At the r²SCAN+SOC level, Bi₂In₂PdAg (F222) shows a calculated E_gap of 0.00 eV.
At the HSE06 level, Hf6CNO (P312) (-3% uniaxial strain along [1-100]) shows a calculated E_gap of 0.00 eV.
At the HSE06 level, AlB₄N₅ (Imm2) shows a calculated E_gap of 4.69 eV.
At the LDA level, B3 beryllium selenide (sheared by +1.5% between the [001] and [110] axes) shows a calculated E_gap of 2.45 eV. In the lab, unstrained BeSe (F-43m) shows a band gap of 4.2 eV.
According to LDA, Hg₂MgSe₂Te (Cm) has a calculated E_gap of 0.00 eV.
According to rMGGAC, AlTlS₂ (I4̄m2) has a calculated E_gap of 2.10 eV.
At the DD-r²SCANH level, CsBe4P3 (P4/mmm) (+1% uniaxial strain along [100]) shows a calculated E_gap of 1.74 eV.
According to HSE06, alpha-tungstic oxide (P4/nmm) (sheared by +4.5% between the [001] and [110] axes) has a calculated E_gap of 1.76 eV. When unstrained WO3 (P21/c) is measured, the band gap is 2.8 eV (approximate).
At the HSE06 level, InMgCa (P4/nmm) (under 1 GPa) shows a calculated E_gap of 0.00 eV.
According to HISS+SOC, Ba₂P (Fm3̄m) has a calculated E_gap of 0.00 eV.
According to vdW-DF-cx, ordered In₀.₅Al₀.₅Cl₃ (C2) (under biaxial strain of +1% in the (001) plane) has a calculated E_gap of 3.40 eV.
At the RS-DDH level, ordered In₀.₅Ga₀.₅Se (P3m1) (sheared by +1.5% between the [112̄0] and [0001] axes) shows a calculated E_gap of 1.41 eV.
According to MS-B86bl, dititanium nitride (P3̄m1) has a calculated E_gap of 0.00 eV.
According to r²SCAN+SOC, YLaSb (P4/nmm) has a calculated E_gap of 0.00 eV.
At the r²SCAN+D4 level, indium(II) telluride (R3m) shows a calculated E_gap of 0.76 eV. Experiment gives InTe (I4/mcm) a band gap of 0.22 eV (polycrystal, optical absorption).
At the r²SCANh level, TaAu₃Se₂Te₂ (Cmm2) shows a calculated E_gap of 1.47 eV.
According to PBEsol+DMFT, Cr3Si-type PtNb₃ has a calculated E_gap of 0.00 eV. Experiment gives it a band gap of 0 eV (A15, a metal, no gap).
At the r2SCAN level, 15R-carborundum (under uniaxial strain of +0.8% in the [112̄0] direction) shows a calculated E_gap of 2.24 eV. In experiments on unstrained SiC (15R, R3m), the band gap is 2.9 eV (indirect).
At the LDA level, FeMgO₂ (P4/mmm) shows a calculated E_gap of 0.00 eV.
At the LDA level, NaAsTi₂O₆ (C2/m) shows a calculated E_gap of 2.01 eV.
At the HSE06 level, Sn₃Ga₃Sr₂BaH₃ (R3) shows a calculated E_gap of 0.90 eV.
At the HSE06 level, La4N2S3 (C2/c) (+3% uniaxial strain along [010]) shows a calculated E_gap of 2.59 eV.
According to HISS, CaMgAu2 (P4/mmm) (+1.2% shear strain between [100] and [001]) has a calculated E_gap of 0.00 eV.
At the PBEsol level, CdMnSr₂O₂Se₂ (Cm) (lattice parameters set to Sr₂MnZnO₂Se₂ values) shows a calculated E_gap of 1.06 eV.